First-principles data

Pb2HfNbO6 [No. 160]
functional: r2SCAN+rVV10
DOS near EF (about ±0.2 eV): 0.446 states/eV per atom

Lu2Sc2N2O3 [No. 8]
functional: r2SCAN+D3(BJ)-ATM
average ε∞: 5.221
mean long-wavelength refractive index: 2.285

AgCuC2 [No. 12]
functional: LDA
remark: doubtful: it includes the strain energy of another functional's geometry
formation enthalpy: 1.92 eV/atom

L12 Fe3Pt [Pm-3m], +2.4% biaxial strain in the (110) plane
functional: MACE-MPA-0 (machine-learned potential)
average volume per atom: 13.4 Å^3/atom
experimental value: unstrained Fe3Pt (Pm-3m): volume 12.97 Å³/atom (diffraction)